Task: estimate the hybrid DFT (HSE06) result for orthorhombic NiFeTiO5 (Amm2).
Answer: net magnetization 0.05 Bohr magnetons per atom

Task: estimate the DFT-PBE result for monoclinic MoReS2Se2 (Pm) (+2.4% biaxial strain in the (001) plane, other dimensions held).
Answer: density of electronic states g(E) within roughly 0.4 eV on either side of the Fermi level 0.214 states/eV per atom

Task: estimate the DFT (r2SCAN) result for trigonal LiAu2 (P-3m1).
Answer: softest optical mode frequency at q = 0 (negative if unstable) 32.84 1/cm

Q: What does PBE+U give for SrCaTi2O6 (P4/mmm) (remark: doubtful)?
A: The directional harmonic mean hole mass ⟨1/mh*⟩⁻¹ is 1.169 m₀.

Q: What does DFT-PBEsol give for rhombohedral Co2PtNi2 (R3m) (+3.6% biaxial strain in the (11-20) plane, other dimensions held)?
A: The average nearest-neighbor distance ⟨dNN⟩ is 2.508 angstrom, the min. Ni–1NN distance is 2.516 angstrom and the distance from nickel to the furthest atom in its first coordination sphere is 2.745 angstrom.

Q: What does rev-vdW-DF2 give for monoclinic Nb2S5 (P2/m) (at 3 GPa)?
A: The atomic volume is 23.7 A^3/atom.

When unstrained Si3N4 (P63/m) is measured, the electronic permittivity is 4.
Task: estimate the DFT-PBE result for willemite-II Si3N4 (+3% biaxial strain in the (111) plane, other dimensions held).
Answer: softest optical mode frequency at q = 0 (negative if unstable) 276.0 1/cm and average ε∞ 4.857

Q: What does DFT-PBE give for monoclinic CoAsP (P2_1) (-2.4% biaxial strain in the (001) plane)?
A: The atomic volume is 14.0 A^3/atom.